Computed values

formula & symmetry & system & functional & remark & result & lab value \\
\hline
PbSe & Cmcm & +2.4% uniaxial strain along [100] & rev-vdW-DF2 & - & lattice parameter a 4.385 angstrom; lattice parameter b 12.01 angstrom; c lattice constant 4.407 angstrom; crystallographic density Dx 8.193 g/cm³; average nearest-neighbor distance 2.836 angstrom; shortest Pb nearest-neighbour distance 2.836 angstrom & unstrained PbSe (clausthalite, Fm-3m): density = 8.269 g/cm³ (X-ray) \\
cubic Sn & Ia-3 & - & DFT-LDA & - & crystallographic density Dx 6.523 g/cm³; average nearest-neighbor distance 2.814 angstrom; lattice parameter a 7.849 angstrom; mean Sn-site bond distance (CN = 4) 2.815 angstrom & Sn (β (white), I41/amd): density = 7290 kg/m³ (293 K) \\
trigonal ScGa2N3 (scandium gallium nitride) & P3m1 & at the lattice parameters of ScIn2N3 & DFT (PBEsol) & - & average nearest-neighbor distance 2.092 angstrom; mean Ga-site bond distance (CN = 4) 2.118 angstrom & - \\
h-BN & - & pressurized to 4 GPa & GW (G0W0 from LDA) & - & calculated Eg^dir 4.526 eV & BN (hexagonal (layered), P63/mmc): smallest direct gap = 6.42 eV (film, 300 K, photocurrent excitation spectroscopy) \\
tetragonal ZrVNiSi2 (zirconium vanadium nickel silicide) & I-4m2 & - & DFT (PBEsol) & - & V/N 14.5 Å³/atom & - \\
Mn3AlC & Pm-3m & - & revPBE & - & net magnetic moment μ 0.88 Bohr magnetons per atom & saturation moment per atom = 0.75 μB (cubic perovskite) \\
trigonal ordered W0.5Mo0.5Al5 & P312 & - & PET-OMat-S (machine-learned potential) & without LO-TO splitting & ω_max(Γ) 392 cm⁻¹ & - \\
rhombohedral ScLa2InO6 (scandium lanthanum indium oxide) & R3 & - & DFT (PBE) & - & average electron effective mass 0.65 m_0 & - \\
rhombohedral CdCTe2 & R3m & - & DFT-LDA & - & V/N 23.3 Å³/atom & - \\
tetragonal ZrSi5N8 & I-4 & - & GFN1-xTB (tight binding) & - & GH 59.34 GPa; VRH Young's modulus 161.6 GPa; elastic stiffness c11 249.4 GPa; elastic stiffness c12 183.9 GPa; elastic stiffness c13 160.9 GPa & - \\
tetragonal MgMn2O4 (magnesium manganese oxide) & I41/a & - & DFT (PBEsol) & not the ground state & enthalpy of formation -1.99 eV per atom & - \\
rhombohedral ordered Ga0.5Al0.5As & R3m & - & DFT (PBEsol) & - & V/N 22.8 Å³/atom & - \\
InGaSe2 & - & sheet, +0.8% uniaxial strain along a shortest lattice vector & DFT (PBE) & - & strain energy Es 0.284 meV per atom; in-plane uniaxial stress (+ tensile, − compressive) 0.422 N/m & - \\
monoclinic ordered Ge0.25Si0.75 & Cm & +2% axial strain in the [001] direction & PBE0 & - & calculated Eg^dir 1.639 eV & - \\
tetragonal W3CrO12 (tungsten chromium oxide) & P4 & - & DFT (PBEsol) & - & crystallographic density Dx 6.293 g/cm³; average nearest-neighbor distance 1.781 angstrom; lattice parameter a 5.152 angstrom; c lattice constant 7.909 angstrom; mean Cr-site bond distance (CN = 5) 1.758 angstrom & - \\
monoclinic Ag5NiSn2 intermetallic & Pm & - & DFT (PBEsol) & - & DOS within ~0.4 eV of EF 0.385 states/eV per atom & - \\
InScZnO4 & R3m & on the lattice of InGaZnO4 & DFT-LDA & - & average nearest-neighbor distance 1.960 angstrom; mean Sc-site bond distance (CN = 5) 1.959 angstrom & - \\
monoclinic ZrCl4 (zirconium chloride) & P2/c & sheared by +3.6% between the [001] and [010] axes & DFT-LDA & - & strain energy Es 1.247 meV per atom; shear stress component 0.441 GPa & - \\
tetragonal Sr2TiPbO6 (strontium titanium lead oxide) & P4/mmm & - & HSEsol & - & calculated Eg^dir 1.959 eV & - \\
rhombohedral Na2PtO6 (sodium platinum oxide) & R-3 & pressurized to 6 GPa & HSE06@PBE & - & calculated Eg^dir 3.560 eV & - \\
trigonal InGa3Se2S2 & P3m1 & (0001) in-plane biaxial strain of -2.25% & optB88-vdW & - & calculated energy gap 1.13 eV & - \\
rhombohedral Cu2ReMoO6 (copper rhenium molybdenum oxide) & R-3 & - & MACE-MPA-0 (machine-learned potential) & - & lowest q = 0 optical phonon frequency ν_opt (minus sign if imaginary) 88.72 cm⁻¹ & - \\
NaBiO2 & P21/m & - & r2SCAN meta-GGA & doubtful: it includes the strain energy of another functional's geometry & total energy with respect to the P4mm structure -30.38 meV per atom & - \\
LaBO3 & Pnma & at 6 GPa & DFT (PBEsol) & without LO-TO splitting & ω_max(Γ) 1384 cm⁻¹ & - \\
In2AlP2As & Imm2 & - & mBJ & - & calculated Eg^dir 1.971 eV & - \\
Ba2ZrTiO6 & P4/mmm & +1% biaxial strain in the (110) plane & r2SCAN meta-GGA & - & (110) out-of-plane strain -0.597 % & - \\
monoclinic Ta2NbAsO10 & Pm & - & DFT (PBE) & - & shortest Nb nearest-neighbour distance 1.790 angstrom; distance from niobium to the furthest atom in its first coordination sphere 2.251 angstrom & - \\
hexagonal ordered MgCl1.5Br0.5 & P-6m2 & - & DFT (PBE) & - & low-frequency dielectric constant 8.1 & - \\
monoclinic Rb8GaNbO8 (rubidium gallium niobium oxide) & C2/m & - & SevenNet-l3i5 (machine-learned potential) & - & lowest q = 0 optical phonon frequency ν_opt (minus sign if imaginary) -195.8 cm⁻¹ & - \\
cubic RbAlO2 (rubidium aluminum oxide) & Fd-3m & (111) in-plane biaxial strain of -0.8% & PET-OMAD-S (machine-learned potential) & - & strain energy Es 1.436 meV per atom; mean in-plane stress (negative in compression) -1.766 GPa & - \\
face-centered cubic Au & - & (001) in-plane biaxial strain of +1.5% & DFT (PBE) & - & V/N 18.0 Å³/atom & unstrained Au (Fm-3m): volume = 16.96 Å³/atom (diffraction) \\
rhombohedral Ti3Nb2N5 (titanium niobium nitride) & R-3m & (10-10) in-plane biaxial strain of +0.8% & DFT (PBEsol) & - & V/N 9.9 Å³/atom & - \\